First-principles data

TaNbCN (P-6m2), -1% biaxial strain in the (0001) plane
functional: LDA
density of states within about 0.2 eV of the Fermi level: 0.479 states/eV per atom

TaNbS2Te2 (P-6m2), -3% biaxial strain in the (0001) plane
functional: LDA
density of states within about 0.2 eV of the Fermi level: 1.000 states/eV per atom

Co2Pd2Mn (R3m)
functional: GGA-PBEsol
remark: doubtful
density of states within about 0.2 eV of the Fermi level: 1.093 states/eV per atom

C1 Ge3 (#156), [1-100]–[0001] shear strain: +3%
functional: GFN1-xTB (tight binding)
density of states within about 0.2 eV of the Fermi level: 0.113 states/eV per atom
energy relative to the unstrained cell: 1.919 meV/atom
shear stress: 1.099 GPa

Pt1 S4 W1 (#10), at 1 gigapascals
functional: rVV10
density of states within about 0.2 eV of the Fermi level: 0.484 states/eV per atom

rock-salt TaC (Fm-3m)
functional: WC+SOC
density of states within about 0.2 eV of the Fermi level: 0.316 states/eV per atom
mean Fermi velocity: 9.424 10⁵ m/s

C1 Ge2 Si3 (#44), uniaxial [010] strain of +1%
functional: GGA-PBE
density of states within about 0.2 eV of the Fermi level: 0.084 states/eV per atom
energy relative to the unstrained cell: 0.979 meV/atom
uniaxial stress, positive in tension: 1.888 GPa

cubic perovskite LaFeO3
functional: PW91
density of states within about 0.2 eV of the Fermi level: 0.499 states/eV per atom
spin polarisation near the Fermi level: -59.00 %
largest spin moment on one atom: 2.533 μB
lab value: LaFeO3 (orthorhombic perovskite, Pnma): ordered moment = 3.9 μB (for Fe)

Hf1 O6 Sn1 Ta1 (#44)
functional: GGA-PBEsol
density of states within about 0.2 eV of the Fermi level: 0.108 states/eV per atom

In2PSb (P3m1)
functional: LDA
remark: doubtful: the k-mesh, or the interpolation on it, may be too coarse
density of states within about 0.2 eV of the Fermi level: 0.065 states/eV per atom

Cu3 Ti2 V1 (#156), at 6 gigapascals
functional: rev-vdW-DF2
density of states within about 0.2 eV of the Fermi level: 0.832 states/eV per atom

C1 Si1 W2 (#123), cell parameters taken from Ta2SiC
functional: r²SCAN
density of states within about 0.2 eV of the Fermi level: 0.615 states/eV per atom
mean Fermi velocity: 5.136 10⁵ m/s
shear modulus (Hill average): 69.65 GPa
Young's modulus (Hill average): 186.0 GPa
elastic constant C11: 266.1 GPa
elastic constant C12: 188.4 GPa

KLaHfBiO6 (F-43m)
functional: vdW-DF-C09
density of states within about 0.2 eV of the Fermi level: 0.214 states/eV per atom

Ag1 Mo1 (#65), uniaxial [001] strain of -1%
functional: rSCAN
density of states within about 0.2 eV of the Fermi level: 0.710 states/eV per atom
mean Fermi velocity: 5.744 10⁵ m/s

rock-salt VC (#225), ε_biax = +1% in the (001) plane
functional: LDA
density of states within about 0.2 eV of the Fermi level: 0.546 states/eV per atom
mean Fermi velocity: 4.788 10⁵ m/s
energy relative to the unstrained cell: 3.659 meV/atom
mean in-plane stress, positive in tension: 7.780 GPa

cubic Ti3Sb
functional: GGA-PBEsol
density of states within about 0.2 eV of the Fermi level: 1.702 states/eV per atom